Computed values

Compound, Symmetry, Case, Method, Remark, E_f [eV per atom], measured
ordered Zr0.5Ti0.5Te2, -, two-dimensional structure, r²SCAN+SOC, doubtful: it includes the strain energy of another functional's geometry, -0.90, -
wurtzite AlAs, P6_3mc, -, rev-vdW-DF2, doubtful: it includes the strain energy of another functional's geometry, -0.52, "AlAs (F-43m): formation enthalpy -120 kJ/mol, or -0.61 eV/atom (298 K, thermochemical tables)"
As3GaIn2, P3m1, -, DFT (LDA), doubtful: it includes the strain energy of another functional's geometry, -0.21, -
ordered CdS0.5Se0.5, P3m1, -, PET-MAD-S 1.6 (machine-learned potential), -, -0.79, -